DFT results

Q: What does PET-MAD-S 1.6+D3(BJ) (machine-learned potential) give for LiRhSe2 (space group R3m) (remark: without LO-TO splitting)?
A: The highest zone-center phonon frequency is 440 cm⁻¹.

Q: What does DFT-r2SCAN give for ordered GaSb0.125P0.875 (space group F-43m)?
A: The density is 4.379 g/cm³, the mean distance to the nearest neighbour is 2.378 Å, the lattice constant a is 11.08 Å, the mean distance from P to its 4 nearest neighbours is 2.381 Å and the mean distance from Sb to its 4 nearest neighbours is 2.528 Å.

Q: What does DFT-PBEsol give for AgPtCu (space group P4/nmm)?
A: The calculated band gap is 0.0 eV.

Q: What does DFT (LDA) give for CsSnBr3 (space group R-3c)?
A: The volume is 36 Å³ per atom.

Q: What does r²SCAN+D3(BJ) give for PNO2Br6 (space group C2/m)?
A: The formation energy is -0.2 eV per atom.

Q: What does MACE-MPA-0 (machine-learned potential) give for ScRh2NiB (space group P4/mmm) (-1.5% biaxial strain in the (110) plane)?
A: The energy relative to the unstrained cell is 4.859 meV/atom and the mean in-plane stress, positive in tension is -3.937 GPa.

Q: What does DFT (LDA) give for ZnGa7 (space group Fm-3m)?
A: The formation energy is 0.0 eV per atom.

Q: What does DFT-HSE06 give for ZrIrGe (space group P-6m2)?
A: The elastic Debye temperature is 369.8 K.
In the lab, ZrIrGe (Pnma) shows a Debye temperature of 374 K (polycrystal, calorimetric, T^3 term of low-temperature specific heat).

Task: estimate the r²SCAN+rVV10 result for HgZn3Se3Te (space group P3m1).
Answer: volume 25 Å³ per atom

Task: estimate the DFT (LDA) result for ordered In2STe1.5Se0.5 (space group P1) (remark: doubtful: it includes the strain energy of another functional's geometry).
Answer: energy of mixing from In2STe2 and In2SSe2 in the Imm2 structure 4.380 meV/atom

Q: What does PBEsol+DMFT give for RuGe (space group Pm-3m)?
A: The calculated band gap is 0.0 eV.
When RuGe (B20 cubic, P213) is measured, the band gap is 0.15 eV (ceramic, electrical resistivity).

Task: estimate the DFT (LDA) result for CdSiPBi (space group I212121) (+2.4% uniaxial strain along [010]).
Answer: lowest optical phonon at the zone centre (negative if imaginary) 32.59 cm⁻¹

Q: What does DFT (LDA) give for ScAlCO (space group R-3m)?
A: The volume is 11 Å³ per atom.
As measured, it has a volume of 11.55 Å³/atom (293 K, diffraction).

Task: estimate the MS-PBEl result for ZrSn2SSe5 (space group P3m1).
Answer: calculated smallest direct gap 1.144 eV

Q: What does DFT (LDA) give for CuHg2GaSe4 (space group I-42m)?
A: The formation energy is -0.3 eV per atom.

Q: What does DFT-HSE06 give for AlGaTe3 (space group Cc) (-1% biaxial strain in the (100) plane)?
A: The longest distance from Te to its first shell of neighbours is 2.687 Å and the strain normal to the (100) plane is 0.331 %.